DFT results

## WMoN2 (space group P3m1)
PET-OMat-S (machine-learned potential) results
Voigt–Reuss–Hill shear modulus: 205.5 GPa
VRH Young's modulus: 519.7 GPa
C11: 618.2 GPa
C12: 252.1 GPa
C13: 209.7 GPa
C33: 737.4 GPa

## iron distannide (space group Fmmm, orthorhombic), -1% axial strain in the [001] direction
CHGNet 0.3.0 (machine-learned potential) results
strain energy E<sub>s</sub>: 0.281 meV/atom
tension-positive uniaxial stress: -0.518 GPa

## AsCoPdSb (space group Pmm2, orthorhombic), ε<sub>biax</sub> = -2.4% in the (001) plane
PBEsol results
volume per atom: 16.3 A^3/atom

## Co<sub>2</sub>NbNi (space group Pmm2, orthorhombic)
PET-OMat-S (machine-learned potential) results
E<sub>f</sub>: -0.04 eV/atom

## half-Heusler FeNiSb
PET-OMat-S (machine-learned potential) results
remark: not the ground state; without LO-TO splitting
maximum zone-center phonon frequency (no LO-TO splitting): 221 cm^-1

## Hf6CoBi2 (space group P-62m), +3% biaxial strain in the (0001) plane
PET-OMAD-S (machine-learned potential) results
strain energy E<sub>s</sub>: 16.35 meV/atom
average in-plane normal stress (+ tensile, − compressive): 4.302 GPa

## ordered Ga<sub>0.4</sub>Al<sub>0.6</sub>Sb<sub>0.8</sub>As<sub>0.2</sub> (space group R3m, rhombohedral)
LDA results
remark: doubtful: it includes the strain energy of another functional's geometry
E<sub>f</sub>: -0.15 eV/atom

## B2 MoTa, ε<sub>biax</sub> = +1.5% in the (111) plane
r²SCAN results
theoretical VBM–CBM gap: 0.00 eV

## HgCd3S4 (space group P3m1)
PBE+D3(BJ) results
remark: doubtful: it includes the strain energy of another functional's geometry
E<sub>f</sub>: -0.58 eV/atom

## cubic barium titanium oxide (space group Pm-3m, cubic)
PBE results
lattice parameter a: 4.019 Å
ρ: 5.964 g/cm3
nearest-neighbor distance averaged over all atoms: 2.176 Å
min. NN distance for Ti: 2.010 Å
observed: a = 4.009 Å (diffraction), density = 6.02 g/cm³ (cubic)

## HfN (space group P63/mmc)
TPSS results
theoretical VBM–CBM gap: 0.00 eV
observed: HfN (Fm-3m): band gap = 0 eV (a metal, no gap)

## PrMn3C2 (space group P6/mmm), on the lattice of PrRu3C2
PBE results
remark: doubtful
density of states within about 0.2 eV of the Fermi energy: 1.835 states/eV per atom